Calculated properties

TiNb2Ni2Ru (I4/mmm) was studied in r2SCAN, where its formation energy from the elements equals -0.29 eV/atom. Within HSE06, orthorhombic Pb3SeTe2 (Immm, orthorhombic) is found to have a calculated energy gap of 0.97 eV. Within MVS, ScGaN2 (R-3m) (at 5 GPa) is found to have a calculated energy gap of 1.90 eV. Within PBEsol, rhombohedral Nb2WB6 (R-3m, rhombohedral) (using the Mo2WB6 cell parameters) is found to have a density of states within about 0.2 eV of the Fermi energy of 0.390 states/eV per atom. trigonal SrSnP2O8 (P-3, trigonal) was studied in PBEsol, where its lowest optical phonon frequency at Γ (imaginary shown as negative) equals 54.84 cm^-1, its one-third of the trace of the high-frequency dielectric tensor equals 3.119, its static refractive index n(0) averaged over directions equals 1.766 and its linear birefringence (e-ray index minus o-ray index) equals 0.033. rhombohedral ordered Si0.5Ge0.5 (R-3m, rhombohedral) (biaxially strained by +1% in the (11-20) plane) was studied in PET-OMat-S (machine-learned potential), where its lowest optical phonon frequency at Γ (imaginary shown as negative) equals 54.24 cm^-1. rhombohedral ordered Ba0.5Sr0.5Cl2 (R-3m, rhombohedral) was studied in r2SCAN, where its one-third of the trace of the high-frequency dielectric tensor equals 2.776, its static refractive index n(0) averaged over directions equals 1.666 and its linear birefringence (e-ray index minus o-ray index) equals 0.001. Within r2SCAN, triclinic BeZnSn2Sb3P (P1, triclinic) is found to have a calculated Eg^dir of 0.539 eV. orthorhombic Zn3Cd2In2S8 (F222, orthorhombic) was studied in r2SCAN, where its formation energy from the elements equals -0.85 eV/atom. Within optB88-vdW, hexagonal zirconium nitride (P-62m, hexagonal) is found to have a cell volume per atom of 13.3 Å³/atom. Experiment gives ZrN (Fm-3m) a volume of 11.99 Å³/atom (diffraction). Within r2SCAN, ZnTlAlSe3Te (P1) is found to have a calculated Eg^dir of 0.901 eV. hexagonal CoCu2Sn2 (P-6m2, hexagonal) was studied in HSE06, where its density of states within about 0.2 eV of the Fermi energy equals 0.315 states/eV per atom. hexagonal ScTaN2 (P63/mmc, hexagonal) was studied in PBEsol, where its formation energy from the elements equals -1.84 eV/atom. Ti4Bi2Sb5As (Amm2) (-1.2% biaxial strain in the (010) plane) was studied in HSE06, where its density of states within about 0.4 eV of the Fermi energy equals 0.272 states/eV per atom, its strain energy equals 4.017 meV/atom and its average in-plane normal stress (+ tensile, − compressive) equals -2.514 GPa. Within HSEsol, tetragonal ordered Hf0.5Ti2.5WZn2 (I4/mmm, tetragonal) is found to have a cell volume per atom of 15.7 Å³/atom. RbLiMgO2 (C2/m) was studied in r2SCAN+D3(BJ)-ATM (remark: doubtful: it includes the strain energy of another functional's geometry), where its formation energy from the elements equals -2.15 eV/atom. Y3Mg2In (P4/mmm) was studied in PBEsol, where its density of states within about 0.2 eV of the Fermi energy equals 1.044 states/eV per atom, its G_VRH equals 27.53 GPa, its Young's modulus (Voigt–Reuss–Hill average) equals 69.92 GPa, its single-crystal elastic constant C11 equals 65.56 GPa, its single-crystal elastic constant C12 equals 42.19 GPa and its single-crystal elastic constant C13 equals 43.92 GPa. orthorhombic In2Ga4AlP7 (Imm2, orthorhombic) was studied in TASK, where its effective mass of electrons equals 0.34 m₀. Within PBEsol, KSrHf2O6 (P4/mmm) (on the lattice of KSrNb2O6) is found to have a calculated energy gap of 0.00 eV. Within r2SCAN, rhombohedral V2SbS (R3m, rhombohedral) is found to have a mass density of 6.533 g/cm^3, an average nearest-neighbor distance ⟨dNN⟩ of 2.420 Å, a unit-cell edge length a of 3.431 Å, a cell parameter along the c axis of 19.13 Å and a mean distance d_avg of the 3 nearest atoms from the V site of 2.285 Å. Within rMS-RPBEl, hexagonal ordered Ba0.5Sr0.5Ga2 (P6/mmm, hexagonal) (remark: doubtful: it includes the strain energy of another functional's geometry) is found to have a formation energy from the elements of -0.49 eV/atom. Within DSH, tetragonal Pb4CdTe5 (I4/mmm, tetragonal) is found to have a calculated Eg^dir of 1.140 eV. LiGaSnS4 (I-4) was studied in PBEsol (remark: without LO-TO splitting), where its highest phonon wavenumber at q = 0 (without LO–TO splitting) equals 371 cm^-1. Within PET-OMat-S (machine-learned potential), rhombohedral ordered Si0.3Ge0.7 (R3m, rhombohedral) (biaxially strained by -2% in the (0001) plane) (remark: without LO-TO splitting) is found to have a highest phonon wavenumber at q = 0 (without LO–TO splitting) of 477 cm^-1.